DFT results

DFT-PBEsol gives Ga2ZrHf5N2 (Amm2, #38) a bulk modulus B of 167 GPa.

AM05 predicts that Al9RuMo2 (P312, #149) has a near-Fermi-level density of states (DOS, window half-width ≈ 0.4 eV) of 0.398 states/eV per atom.

PET-OMat-S (machine-learned potential) predicts that GeNb2SiSb2 (P-4m2, #115) (remark: without LO-TO splitting) has a highest optical phonon frequency at Γ of 302 1/cm.

DD-RSH-CAM predicts that Mg2SiGeAs4 (I-4, #82) has a theoretical E_gap of 1.9 eV.

PET-OMat-S (machine-learned potential) gives Al3In2As5 (R3m, #160) a G_Hill of 32.20 GPa, a Hill Young's modulus EH of 81.51 GPa, a single-crystal elastic constant C11 of 105.2 GPa, a single-crystal elastic constant C12 of 36.03 GPa, a single-crystal elastic constant C13 of 30.50 GPa and a single-crystal elastic constant C33 of 117.5 GPa.

DFT-PBEsol gives AgYNa2I5Br (P1, #1) an average volume per atom of 37 Å^3/atom.

DFT-PBEsol predicts that Si2GeS6 (Fdd2, #43) has an average electronic part of the relative permittivity of 4.643 and a polarization-averaged long-wavelength refractive index of 2.155.

N12 gives CaAl2SiSn (P3m1, #156) a near-Fermi-level density of states (DOS, window half-width ≈ 0.2 eV) of 0.244 states/eV per atom.

DFT-PBEsol gives CuFr5O2Se (P4/mmm, #123) (remark: without LO-TO splitting) a highest optical phonon frequency at Γ of 610 1/cm.

LC-ωPBE predicts that SrGa2Ge2O8 (P-3) has a theoretical E_gap of 10.6 eV.

PET-OMAD-S (machine-learned potential) predicts that BaFI (P-6m2, #187) has an average volume per atom of 29 Å^3/atom. In the lab, BaFI (P4/nmm) shows a volume of 28.74 Å³/atom (diffraction).

DFT-PBEsol gives ScAcF6 (R-3m, #166) (external pressure of 8 GPa) a theoretical minimum direct band gap of 6.567 eV.

PET-OMAD-S (machine-learned potential) predicts that Mg3S2Se (Immm, #71) has an average volume per atom of 18 Å^3/atom.

DFT-PBEsol gives ZnSe (zinc monoselenide) (uniaxial strain ε = -3% along [111]) an average volume per atom of 22 Å^3/atom. Measurements on unstrained ZnSe (F-43m) find a volume of 22.76 Å³/atom (diffraction).

MACE-MPA-0 (machine-learned potential) gives LaEr2Al (P4/mmm) a single-crystal elastic constant C44 of 42.24 GPa, a polycrystalline Poisson's ratio ν (Hill average) of 0.247, a polycrystalline longitudinal sound velocity of 3.514 km/s, an aggregate shear-wave velocity VS of 2.038 km/s and a Debye temperature ΘD from the average sound velocity of 220.9 K.

DFT-r2SCAN predicts that AlGa2P2As (P-3m1, #164) (external pressure of 1.5 GPa) has a theoretical E_gap of 0.0 eV.